First-principles data

[r2SCAN] PdAu [R-3m, No. 166], neutral V(Pd), 32-atom cell: mean outward NN displacement Δr around the defect = -0.030 Å, maximum host-atom displacement = 0.048 Å
[PBE] MoPt2-type VPt2 [Immm], (110) surface, 8.9 Å film: workfunction = 5.11 eV
[PBE+D3(BJ)] TiPBr [P3m1, No. 156], neutral Br(P), 27-atom cell (remark: doubtful: the moment doesn't fit the electron count, so bands are partly filled on this k-mesh): theoretical maximum bandgap in the neighbourhood of the Fermi energy = 0.546 eV, theoretical ε(lowest unoccupied) − ε(highest occupied) = 0.000 eV
[MACE-MPA-0+D3(BJ) (machine-learned potential)] SiGe [R-3m, No. 166], As(Si), 1 in 14: substitution energy E_sub = -0.01 eV
[LDA] NbWS3Se [Cm, No. 8] (remark: doubtful: it includes the strain energy of another functional's geometry): formation energy from the elements = -1.10 eV per atom
[PBEsol+D3] Al2AsSb [P2], Ga substituting for Al (site 2 of 2), 1 in 12: theoretical maximum bandgap in the neighbourhood of the Fermi energy = 0.964 eV, theoretical ε(lowest unoccupied) − ε(highest occupied) = 0.964 eV
[PBE0@PBE] CdCl2-type CdBr2: theoretical VBM–CBM gap = 4.59 eV; vs experiment: band gap 4.5 eV
[PW91] Ga2AlP2As [P3m1]: hole conductivity effective mass (directional harmonic mean) = 0.193 m_0
[LDA] GeSb2Se4 [R3m], sheet, 2 layers (remark: doubtful): workfunction = 4.80 eV
[r2SCAN] LiTiO2(001) surface [I4_1/amd, No. 141], 6.3 Å film (remark: doubtful): workfunction = 2.16 eV
[MACE-MPA-0 (machine-learned potential)] MgZnSi2O6 [R3, No. 146]: bulk modulus B0 = 179 GPa
[PET-OMat-S (machine-learned potential)] CuAu-I-type Ga2SbAs, neutral V(Sb), 32-atom cell, from the pure elements: defect formation energy = 2.23 eV
[PBE] ZrSiC2 [P3m1, No. 156], Hf(Zr) (site 1 of 2), 1 in 8 (remark: doubtful: it includes the strain energy of another functional's geometry): substitution energy E_sub = -0.11 eV
[PBE+D3(BJ)] Sn3S5Se [R3, No. 146], two-dimensional structure, 2 layers: cleavage energy Ecl = 0.34 J m⁻²
[PBE+rVV10L] TiSnTe4(110) surface [Imma, No. 74], 11.4 Å film: workfunction = 4.77 eV
[SevenNet-l3i5 (machine-learned potential)] MoFeAl6(010) surface [C2/m, No. 12], 7.3 Å film: surface energy γ = 1.50 J m⁻²
[rev-vdW-DF2] Ge3Si3N8 [Pm, No. 6], neutral V(Si) (site 3 of 3), 28-atom cell: M_tot per cell = 3.992 Bohr magnetons, maximum spin magnetic moment on a single atom = 0.617 Bohr magnetons
[PBE] ZnSnN2(11-20) surface [P-6m2, No. 187], 7.3 Å film: workfunction = 4.43 eV; vs experiment: ZnSnN2 (Pna21): work function 4.04 eV (film, (001) face, UPS)
[PBE] diamond-cubic Ge: cell parameter a = 5.769 Å; vs experiment: a = 5.658 Å (diamond, single crystal, 298 K, undoped)
[r2SCAN] Mo3CrN4 [P-3m1, No. 164], vanadium replacing Cr, 1 in 4 (remark: doubtful): substitution energy E_sub = -3.26 eV
[HSE06] PbSnSTe [R3m], (11-20) surface, 4.4 Å film: ionization potential (IP) = 5.10 eV
[SCAN] LiBiI4(110) surface [Imma, No. 74], 12.5 Å film: ionization potential (IP) = 6.46 eV
[PBEsol] B20 RuSi: formation energy from the elements = -0.68 eV per atom; vs experiment: RuSi (phase not stated): formation enthalpy -67 kJ/mol (298 K)
[r2SCAN] CsGeI3 [R3m]: theoretical maximum bandgap in the neighbourhood of the Fermi energy = 1.228 eV, theoretical ε(lowest unoccupied) − ε(highest occupied) = 1.228 eV; vs experiment: band gap 1.6 eV
[vdW-DF-C09] FeAlF5(100) surface [Immm, No. 71], 5.4 Å film: E_vac − E_CBM = 4.70 eV
[PBE] Be3ZnO4 [Amm2, No. 38], neutral Be(Zn), 32-atom cell: mean outward NN displacement Δr around the defect = -0.234 Å, maximum host-atom displacement = 0.248 Å
[PBE] WSiC2 [P3m1] (remark: doubtful: it includes the strain energy of another functional's geometry): formation energy from the elements = 0.29 eV per atom
[HSE06@PBE] 1T-SnSe2 [P-3m1, No. 164], two-dimensional structure, 5 layers: theoretical VBM–CBM gap = 1.10 eV; vs experiment: SnSe2 (P-3m1): band gap 1.0 eV (n-type)
[PBE+D3] In2GaAl2As5 [Cm, No. 8]: formation energy from the elements = -0.37 eV per atom
[PBE] ZnCdO2 [P4/mmm]: Debye temperature from elastic wave velocities = 379.8 K
[SevenNet-l3i5 (machine-learned potential)] CrB4(110) surface [Immm, No. 71], 9.7 Å film: surface energy γ = 2.21 J m⁻²
[PBEsol] HfTaNb2C4 [P4mm, No. 99], neutral Hf(Ta), 32-atom cell: N(E) within ~0.4 eV of EF = 0.299 states/eV per atom